beryllium diphosphide (BeP2) (space group Pna21)
functional: r²SCAN
bulk modulus B: 87 GPa

Al3Se4 (space group R-3m)
functional: r2SCAN+rVV10
bulk modulus B: 45 GPa

Ba2CuO3 (space group Cmcm)
functional: r2SCAN+U
bulk modulus B: 88 GPa

CaMo2O4 (space group Fd-3m)
functional: r2SCAN+U
bulk modulus B: 148 GPa

ScTi2B6 (space group P6/mmm)
functional: r²SCAN
bulk modulus B: 236 GPa

La2Te3 (space group Pnma)
functional: r2SCAN+rVV10
bulk modulus B: 52 GPa

B5CN4 (space group I-4m2)
functional: r²SCAN
bulk modulus B: 369 GPa

ZnHf2Zr3Ta2O16 (space group P-1)
functional: r²SCAN
bulk modulus B: 206 GPa

TaNi4H4 (space group I4/m)
functional: GGA-PBEsol
bulk modulus B: 201 GPa

B2 LuCu
functional: GGA-PBEsol
bulk modulus B: 89 GPa

PtSiS (space group R3)
functional: r2SCAN+rVV10
bulk modulus B: 164 GPa

Y5C3 (space group R-3m)
functional: r²SCAN
bulk modulus B: 62 GPa

vanadium(II) oxide (VO) (space group Cmcm)
functional: r2SCAN+U
bulk modulus B: 184 GPa

bixbyite diindium trioxide (space group Ia-3)
functional: r2SCAN+rVV10
bulk modulus B: 174 GPa
measured: bulk modulus 184 GPa (powder, synchrotron XRD in diamond anvil cell at room temperature)

Cd4SeS3 (space group I-42m)
functional: r²SCAN
bulk modulus B: 58 GPa

AgMg2GaS4 (space group I-42m)
functional: r²SCAN
bulk modulus B: 63 GPa